DFT results

SevenNet-l3i5+D3(BJ) (machine-learned potential) predicts that chloranil (C6Cl4O2) (at 3 GPa) has an atomic volume of 14.3 Å3/atom. Experiment gives C6Cl4O2 (P21/c) at ambient pressure a volume of 17.01 Å³/atom (100 K, diffraction).
DFT (r2SCAN) predicts that TiAl2O5 (Pnnm) (+2% biaxial strain in the (010) plane) has an atomic volume of 12.0 Å3/atom.
DFT (PBEsol) predicts that BiSb3S3Te3 (Imm2) has an atomic volume of 26.8 Å3/atom.
DFT (PBEsol) predicts that brownmillerite In2Sr2O5 (Ima2) (-0.5% uniaxial strain along [010]) has an atomic volume of 15.3 Å3/atom. In experiments on unstrained In2Sr2O5 (Ima2), the volume is 15.46 Å³/atom (diffraction).
OFR2 gives δ-TaN (at 5 GPa) an atomic volume of 10.5 Å3/atom. Experimentally, TaN (P6/mmm) at ambient pressure has a volume of 11.31 Å³/atom (diffraction).
hybrid DFT (HSE06) gives RhNiCo2W2 (C2) (-1.6% biaxial strain in the (001) plane) an atomic volume of 12.3 Å3/atom.
DFT (r2SCAN) predicts that CuSnBaSe3 (P21/m) has an atomic volume of 27.2 Å3/atom.
DFT (LDA) predicts that PtBaGe2 (R-3m) has an atomic volume of 22.6 Å3/atom.